Computed values

* Tl3PbBr5 in I4/mcm: GGA-PBE E_f -0.83 eV/atom
* Ge4SbAsTe4 in R-3m: r2SCAN+rVV10 computed E_gap 0.00 eV
* Li3FeSiO5 in #5: PBE+U atomic volume 8.4 A^3/atom
* Y2ZnMnO6 in #14: r2SCAN+U atomic volume 11.0 A^3/atom
* Ti2Ta3Al2C3 in #166: r2SCAN meta-GGA atomic volume 13.5 A^3/atom
* NpF4 in #12: r2SCAN meta-GGA E_f -3.92 eV/atom
* LiGaGe in #186: r2SCAN+rVV10 atomic volume 16.9 A^3/atom; vs measured: volume = 17.07 Å³/atom (diffraction)
* U2AsN2 in #164: r2SCAN meta-GGA D_calc 11.07 g/cm3, E_coh 6.25 eV/atom, N(E_F) 0.42 per eV per atom
* Rb2CuMnF6 in #139: r2SCAN+U computed lowest direct bandgap 0.77 eV
* RbSrPaO4 in I4mm: r2SCAN meta-GGA net magnetic moment μ 0.00 μB per atom
* GdGa2 in #191: r2SCAN meta-GGA E_f -0.74 eV/atom; vs measured: formation enthalpy = -218.4 kJ/mol, or -0.7545 eV/atom (high-temperature direct synthesis calorimetry)
* LiGe2BN4 in Pc: r2SCAN meta-GGA E_f -0.54 eV/atom
* Sr5Cu2F12 in #12: r2SCAN+rVV10 E_f -3.59 eV/atom
* Li2AuAs in #216: r2SCAN meta-GGA D_calc 7.75 g/cm3, E_coh 2.94 eV/atom, N(E_F) 0.073 per eV per atom
* Co3MnF12 in C2/c: r2SCAN+U E_f -2.29 eV/atom
* alpha-B2O3 in #152: r2SCAN+rVV10 D_calc 2.61 g/cm3, E_compound − E_competing phases -1860 meV/atom, E_coh 6.81 eV/atom; vs measured: density = 2.56 g/cm³ (B2O3-I (hexagonal)), cohesive energy = 6.4718 eV per atom (hexagonal, 0 K)
* SrIr3Ga2 in #191: r2SCAN meta-GGA atomic volume 17.7 A^3/atom
* K2PtIr2Te6 in #148, treated as non-magnetic: r2SCAN+rVV10 atomic volume 30.1 A^3/atom
* CaAgCu4O8 in #82: r2SCAN meta-GGA (remark: the magnetic order is undecided) max. atomic moment 0.38 μB, saturation magnetization 0.08 T, absolute spin polarisation at the Fermi level 100 %, FM stabilisation energy against the most favourable competing order 0.0 meV per magnetic atom
* RbNi2P2 in #12: r2SCAN+rVV10 net magnetic moment μ 0.00 μB per atom
* TlOBr in #166: vdW-DF3-opt2 computed offset of the lowest direct gap above the band gap E_g in a free-standing single layer 0.00 eV, ionisation energy of a free-standing layer 7.22 eV, vacuum potential step across an isolated monolayer 0.00 eV, computed E_g(monolayer) − E_g(bulk) 0.56 eV, isolated-layer net areal moment density m/A 0 μB per nm²
* Al2TeS2 in #109: HSEsol net magnetic moment μ 0.00 μB per atom
* CoO2 in #33: r2SCAN+U D_calc 2.71 g/cm3, E_compound − E_competing phases 381 meV/atom
* Cs2NaBiI6 in #87: r2SCAN+rVV10 net magnetic moment μ 0.00 μB per atom